Simulation summary

Ga$_{4}$N$_{3}$P (R3m), at 2 GPa / DFT-r2SCAN / volume per atom 13.2 Å3/atom
Ag$_{4}$Cd$_{2}$SnGeS$_{8}$ (Pm), at 3 GPa / PET-MAD-S 1.6 (machine-learned potential) / volume per atom 22.5 Å3/atom
Nb$_{2}$TiMo (P4/mmm), +0.5% uniaxial strain along [001] / CHGNet 0.3.0 (machine-learned potential) / volume per atom 17.3 Å3/atom
Nb$_{2}$Au$_{4}$Cd$_{3}$ (P$\bar{3}$m1) / HSEsol / volume per atom 17.9 Å3/atom
LaAgTiO$_{4}$ (P4/nmm), at 9 GPa / DFT-r2SCAN / volume per atom 12.6 Å3/atom [observed: LaAgTiO4 (P4/nmm) at ambient pressure: volume = 13.31 Å³/atom (diffraction)]
Ti$_{2}$VPt (Ama2) / r²SCAN+rVV10 / volume per atom 14.9 Å3/atom
In4NP2As (Pm), -2% biaxial strain in the (100) plane / GFN1-xTB (tight binding) / volume per atom 23.7 Å3/atom
A15 V3Au (Pm-3n) / DFT-PBEsol / volume per atom 13.9 Å3/atom [observed: V3Au (Pm-3m): volume = 15.57 Å³/atom (diffraction)]
AuInSn (P4mm), at 4 GPa / MACE-MPA-0 (machine-learned potential) / volume per atom 22.5 Å3/atom
RuNi$_{5}$Cu$_{2}$ (P$\bar{6}$m2), at 10 GPa / DFT-r2SCAN / volume per atom 10.9 Å3/atom
Pb2BiTaO6 (C2/m) / rev-vdW-DF2 / volume per atom 15.4 Å3/atom
TiIr2Ga (Fm-3m) / DFT-r2SCAN / volume per atom 14.4 Å3/atom
Pb$_{4}$Sn$_{3}$S$_{6}$Se (Cm), -1% uniaxial strain along [010] / SG4 / volume per atom 24.9 Å3/atom
HfZr$_{2}$NiSi$_{4}$ (Pm), -1.5% biaxial strain in the (010) plane / DFT-r2SCAN / volume per atom 16.3 Å3/atom
Li$_{6}$AsP (P$\bar{6}$m2) / DFT-PBEsol / volume per atom 15.0 Å3/atom
Co$_{2}$NiIr$_{2}$Al$_{5}$ (P$\bar{1}$) / DFT-PBEsol / volume per atom 12.3 Å3/atom
NaSrHfNbO6 (F-43m) / SOGGA11 / volume per atom 13.4 Å3/atom
Pd$_{5}$Pt (P$\bar{6}$2m) / r²SCAN-L / volume per atom 15.4 Å3/atom
Ni / DFT-PBEsol / volume per atom 10.4 Å3/atom [observed: volume = 10.94 Å³/atom (293 K, diffraction)]
WCrSi4C6 (P3m1), +0.8% biaxial strain in the (0001) plane / DFT-PBEsol / volume per atom 11.0 Å3/atom
TaS$_{2}$ (Fmm2) / r²SCAN+D3(BJ) / volume per atom 19.7 Å3/atom [observed: TaS2 (P63/mmc): volume = 19.18 Å³/atom (diffraction)]
RuIrNi$_{4}$Si$_{6}$ (Pmm2) / DFT-PBEsol / volume per atom 12.0 Å3/atom
La$_{2}$Sn$_{2}$O$_{7}$ pyrochlore, -1% uniaxial strain along [001] / DFT-r2SCAN / volume per atom 14.0 Å3/atom
Ag$_{2}$PbSiO$_{4}$ (P$\bar{6}$m2) / PET-OMat-S (machine-learned potential) / volume per atom 16.2 Å3/atom
TaNbPt$_{8}$ (Cmmm) / DFT-HSE06 / volume per atom 15.5 Å3/atom
Hf$_{2}$NbMo$_{3}$ (R$\bar{3}$m), -1% biaxial strain in the (0001) plane / PBEsol+D3(BJ) / volume per atom 17.2 Å3/atom
Sr$_{2}$CuSb (Fm$\bar{3}$m) / DFT-HSE06 / volume per atom 30.6 Å3/atom
Ga2GeTe (Fdd2), I-42d order / DFT-PBEsol / volume per atom 26.5 Å3/atom
Cs$_{2}$InSb (P2$_{1}$/m), -1% uniaxial strain along [010] / DFT-HSE06 / volume per atom 49.7 Å3/atom
ReMo$_{3}$SSe$_{7}$ (Pm) / rev-vdW-DF2 / volume per atom 20.1 Å3/atom
ZrMo$_{6}$P$_{4}$ (P$\bar{6}$m2) / DFT-PBEsol / volume per atom 14.6 Å3/atom
HfV$_{2}$SiC$_{4}$ (P3m1), at 4 GPa / DFT-PBEsol / volume per atom 11.6 Å3/atom